Compound	Space group	Theory	V/N [Å³/atom]	lab value
YInN2	Pnma	HSE06	16	-
GaSiO3	I41/a	r²SCANh	16	-
lead bismuth oxybromide	I4mm	r²SCAN+rVV10	20	-
KInSe2	Fdd2	r²SCAN+rVV10	31	KInSe2 (C2/c): volume 31.17 Å³/atom (diffraction)